Computed values

orthorhombic HfNBr (Pmmn, orthorhombic) was studied in GGA-PBE, where its density equals 6.22 g/cm³, its signed distance to the hull of all other phases (positive above) equals -143 meV atom⁻¹ and its E_coh equals 6.01 eV atom⁻¹.
Heusler Co2MnSi was studied in GGA-PBE, where its average volume per atom equals 11.1 Å³ per atom. When it is measured, the volume is 11.09 Å³/atom (diffraction).
Within r²SCAN, Mn2CoAs2 (Ibam) is found to have a heat of formation of -0.33 eV atom⁻¹.
Within HSEsol, orthorhombic K-Cu-Bi compound K2CuBi (Cmcm, orthorhombic) is found to have an average volume per atom of 33.3 Å³ per atom.
tetragonal U-Mo-Ir compound UMoIr6 (P4/mmm, tetragonal) was studied in r²SCAN, where its calculated E_g equals 0.00 eV.
Within r²SCAN, orthorhombic La-Pd-Ga compound LaPdGa2 (Cmcm, orthorhombic) is found to have a net magnetization of 0.00 μB per atom.
Within r²SCAN+D4, triclinic PNH3Br3 (P-1, triclinic) is found to have a calculated minimum direct band gap of 2.45 eV.
ZnP2O6 (Cc) was studied in DD-r²SCANH with spin-orbit coupling, where its E_g^dir − E_g (DD-r2SCANH) equals 0.01 eV.